Task: estimate the PBEsol result for ThZr2O6 (C2/m).
Answer: E_form -3.59 eV/atom

Task: estimate the PBE result for NbSiC2 (P3m1).
Answer: E_form 0.00 eV/atom

Q: What does PBE+rVV10L give for Re3B (Cmcm) (at 8 GPa)?
A: The average DOS within approximately ±0.2 eV of the Fermi level is 0.558 states/eV per atom.

Task: estimate the MACE-MPA-0 (machine-learned potential) result for wurtzite gallium phosphide (P63mc) (remark: without LO-TO splitting).
Answer: highest optical phonon frequency at Γ 349 1/cm
In experiments on GaP (zinc blende, F-43m), the highest zone-centre phonon is 367 cm⁻¹ (Raman spectroscopy).